Computed values

[r²SCAN] (10-1)-oriented Ca2FeIrO6 surface (P2_1/c) (remark: may be polar): surface energy = 1.4 J/m²
[r²SCAN+rVV10] Ca3SnTe4 (Pm-3m): computed least direct gap = 0.54 eV
[r²SCAN+rVV10] ZnAuGaS3 (Cm): formation energy = -0.6 eV per atom
[r²SCAN] SrNiRh (Imma): formation energy = -0.1 eV per atom
[G0W0 with the Bethe-Salpeter equation (from r²SCAN)] SrTeO4 (P21/c): computed optical gap by G0W0 and the Bethe-Salpeter equation = 4.53 eV, energy of the lowest direct exciton by G0W0 and the Bethe-Salpeter equation = 4.54 eV, computed binding energy of the exciton that the optical gap counts = 0.92 eV
[r²SCAN, from the Fermi surface] Y4GaN3 (P6_3/mmc): mean plasma frequency = 3.47 eV
[ensemble Monte Carlo (on r²SCAN's valleys corrected by HSE06)] LiCu2TaSe4 (P-42m): fall of the electrons' velocity between the field of its maximum and twice that field = 17 %, maximum drift velocity of electrons = 0.58 10⁷ cm/s, field at which electrons reach 90% of their maximum velocity = 110 kV/cm, electron mobility along the field by Monte Carlo = 87 cm²/(V s), mean energy of electrons at 100 kV/cm = 0.075 eV, mean velocity of electrons over their first 50 nm at 100 kV/cm = 0.497 10⁷ cm/s
[r²SCAN] CaGaGe (P3m1): phonon-limited resistivity at 300 K along the best direction = 77.56 μΩ cm
[r²SCAN] Cu2ZnSiTe4 (I-4), (102) surface: surface energy = 0.4 J/m²
[r²SCAN+U] Cu3Nb2O8 (P-1): largest atomic moment = 0.71 μB, magnetisation = 0.00 T, lead of parallel spins over the best other order = -7 meV per magnetic atom [measured: ordered moment 0.89 μB (triclinic, polar helicoidal magnetic phase, powder, for Cu, 1.6 K)]
[Boltzmann equation in r²SCAN, with Si's mass set to 121] Na2BeSiO4 (P21/c), temperature: 300, mass of: Si, mass: 121.0: share of the lattice thermal conductivity that is tunnelling between modes at 300 K by the Boltzmann equation in r2SCAN, with one element's mass changed = 11.73 %, share of the heat-carrying phonons' scattering that is by four-phonon collisions at 300 K by the Boltzmann equation in r2SCAN, with one element's mass changed = 10.2 %, free path beyond which half of the heat is carried at 300 K by the Boltzmann equation in r2SCAN, with one element's mass changed = 30.3 nm, lattice thermal conductivity along a at 300 K by the Boltzmann equation in r2SCAN, with one element's mass changed = 4.23 W/(m K), lattice thermal conductivity along b at 300 K by the Boltzmann equation in r2SCAN, with one element's mass changed = 3.87 W/(m K), lattice thermal conductivity along c at 300 K by the Boltzmann equation in r2SCAN, with one element's mass changed = 3.56 W/(m K)
[AMSET without the carriers' screening of phonons (r²SCAN's bands fitted to HSE06's, with spin-orbit coupling)] MgGa2SnN4 (I-42m): mobility of electrons at 900 K by AMSET = 81 cm²/(V s), peak power factor with electrons at 900 K by AMSET = 5.3 μW/(cm K²), Seebeck coefficient with 10¹⁹ electrons per cm³ at 900 K by AMSET = -216 μV/K, peak figure of merit with electrons at 900 K for an assumed lattice = 0.36, mobility of electrons at 900 K by AMSET along the second-best axis = 79 cm²/(V s), rate at which polar phonons scatter electrons in the pure crystal at 900 K = 96.5 per ps
[r²SCAN+rVV10] (11-1)-oriented BaP2 surface (P2_1/c): surface energy = 0.7 J/m²
[the Boltzmann equation for a metal (on r²SCAN's electron-phonon coupling, with PBEsol's spin-orbit correction)] TaMo4 (I4/mmm): mean free path of electrons at 300 K in r2SCAN, with any correction for spin-orbit coupling = 21.4 nm, phonon-limited resistivity at 300 K = 5.48 μΩ cm, resistivity at 300 K of a square wire 8 nm wide in r2SCAN, with any correction for spin-orbit coupling = 18.4 μΩ cm, Drude lifetime of the electrons at 300 K in r2SCAN, with any correction for spin-orbit coupling = 22.7 fs, ratio of the highest to the lowest resistivity by direction in r2SCAN, with any correction for spin-orbit coupling = 1.36, phonon-limited resistivity at 300 K along the best direction in r2SCAN, with any correction for spin-orbit coupling = 4.99 μΩ cm
[r²SCAN] Sc2GaAs (Cmcm): shear modulus = 53 GPa, Young's modulus = 131 GPa
[r²SCAN] (105)-oriented BaSr2Ag4 surface (Immm): surface energy = 0.6 J/m²
[Boltzmann equation in r²SCAN+U] MgVO3 (Cmcm) (remark: without scattering by spins): ratio of the lattice thermal conductivity in r2SCAN+U at 300 K in the best direction to that in the worst = 1.36, lattice thermal conductivity in r2SCAN+U at 300 K in the worst direction = 10.63 W/(m K), mean lattice thermal conductivity at 300 K by the Boltzmann equation in r2SCAN+U = 13.00 W/(m K)
[r²SCAN] La2TcFeSi2 (P-4m2): density = 6.36 g/cm³, energy above competing phases = 45 meV/atom, cohesive energy = 5.23 eV/atom, states at Fermi level = 0.50 per eV per atom
[G0W0@PBEsol] Fe21Al2B6 (Fm-3m): lifetime of electrons at 2 eV by G0W0 from PBEsol = 2.9 fs, inelastic mean free path of electrons at 2 eV by G0W0 from PBEsol = 0.5 nm, inelastic mean free path of electrons at 5 eV by G0W0 from PBEsol = 0.3 nm, lifetime of holes at 2 eV by G0W0 from PBEsol = 2.9 fs, inelastic mean free path of holes at 2 eV by G0W0 from PBEsol = 0.2 nm, ratio of majority to minority electrons' paths at 2 eV by G0W0 from PBEsol = 7.7
[r²SCAN+U+rVV10] α-CuV2O6 (P-1): share of the heat-carrying phonons' scattering that is by four-phonon collisions at 300 K by the Boltzmann equation in r2SCAN+U = 11.6 %, free path beyond which half of the heat is carried at 300 K by the Boltzmann equation in r2SCAN+U = 7.2 nm
[isotropic Eliashberg theory in r²SCAN] Zr2NiGa3 (Cm): superconducting temperature by isotropic Eliashberg theory = 0.1 K
[r²SCAN] Au6Zn8Sn (R-3): bulk modulus = 104 GPa
[r²SCAN] CsCl-type LiHg (Pm-3m), (210) surface: work function = 3.5 eV
[HSE06] ordered ZnTe0.5S0.5 (I-42d): computed least direct gap = 2.42 eV, density = 5.00 g/cm³, energy above competing phases = 39 meV/atom